First-principles data

| Crystal | Space group | System | Functional | Calculated band gap [eV] | measured |
|---|---|---|---|---|---|
| monoclinic BaSeS3 | P21/m | (100) surface, 16.3 Å thick film | HSE06@PBE | 1.93 | - |
| Pr2Ni2I | P63/mmc | - | HSEsol | 0.00 | - |
| D024 ThPd3 | - | - | r²SCAN | 0.00 | - |
| B1 NaI | - | - | HSE06 | 4.77 | band gap = 5.8 eV |
| monoclinic Mo2S3Se | Cm | isolated sheet, 2-layer | HSE06@PBE | 1.62 | Mo2S3Se (alloy, P63/mmc): optical gap = 1.79 eV (1 layer, photoluminescence) |
| monoclinic In2AsSb | Cm | (010) surface, 11.4 Å thick film | GGA-PBE | 0.00 | InAs0.50Sb0.50 (alloy, zinc blende, F-43m): band gap = 0.11 eV (film, 5 K, magneto-infrared transmission) |
| rhombohedral Sb2Se3 | R-3m | - | rev-vdW-DF2 | 0.00 | Sb2Se3 (Pnma): band gap = 1.2 eV (300 K) |
| AlAs | - | (110) surface, 16.2 Å thick film | HSE06 | 1.73 | bulk AlAs (F-43m): band gap = 2.16 eV |
| ferroelectric LiTaO3 | - | - | HSE06@PBE | 5.71 | band gap = 4.7 eV |
| cubic Rb8SnGeS8 | F-43m | - | PBE0@PBE | 3.90 | - |
| cubic Cs2KGaCl6 | F-43m | - | HSE06 | 5.27 | - |
| tetragonal AuZr2 | I4/mmm | (001) surface, 17.1 Å thick film | LDA (VWN) | 0.00 | - |
| Al6As3SbP2 | Cm | - | B3LYP | 2.52 | - |
| monoclinic CoNiSe4 | P2/m | - | GGA-PBEsol | 0.00 | - |
| tetragonal ScGaP2O8 | P-4 | - | mBJ | 6.72 | - |
| Bi3SbSe2Te4 | Pm | sheet, 1 layer | HSE06@PBE | 1.26 | - |
| rhombohedral Y2ScInN4 | R-3m | (11-20) surface, 8.3 Å thick film | HSEsol | 1.43 | - |
| orthorhombic Ni3Sn | Pmmn | (100) surface, 8.4 Å thick film | LDA | 0.00 | bulk Ni3Sn (P63/mmc): band gap = 0 eV (metallic, no gap) |
| rhombohedral InGaAl2O6 | R3 | - | GGA-PBEsol | 3.14 | - |
| rhombohedral MoS2 | - | isolated sheet, 4-layer | LDA | 0.79 | - |
| ScGaO3 | R-3 | - | LDA | 4.07 | - |
| TaNbW2Mo2 | Amm2 | (010) surface, 6.8 Å film | GGA-PBE | 0.00 | - |
| inverse perovskite LiBaH3 | - | - | HSE06@PBE | 3.27 | - |
| tetragonal Ti2CoAl3 | P4mm | (110) surface, 6.1 Å thick film | r²SCAN | 0.00 | - |
| rock-salt MgSe | Fm-3m | (001) surface, 8.2 Å thick film | HSE06@PBE | 2.75 | bulk MgSe (zinc blende, F-43m): band gap = 4.05 eV (300 K) |
| NiAl2 | - | (001) film, about 12 Å thick ({001} on the underlying tetragonal axes), with Sn for the outermost Al | r²SCAN | 0.00 | - |
| tetragonal Li4NH | I41/a | (110) surface, 6.8 Å thick film | PBE+D2 | 1.81 | - |
| bcc Fe | Im-3m | (110) surface, 10.0 Å film | optB88-vdW | 0.00 | bulk Fe (Im-3m): band gap = 0 eV (a metal, no gap) |
| orthorhombic CdHg2Zn2Te5 | Imm2 | - | mBJ | 1.09 | - |
| monoclinic Ga2Te3 | Cc | - | HSE06@PBE | 1.22 | Ga2Te3 (sphalerite type, F-43m): band gap = 1.1 eV |
| AuIn | P4/mmm | (110) surface, 13.4 Å film | r²SCAN | 0.00 | bulk AuIn (phase not stated): band gap = 0 eV (a metal, no gap) |
| monoclinic In3GaP4 | Cm | - | GGA-PBEsol | 0.65 | In0.75Ga0.25P (P63mc): band gap = 1.6 eV (nanostructure, 10 K, photoluminescence assigned to band-to-band emission) |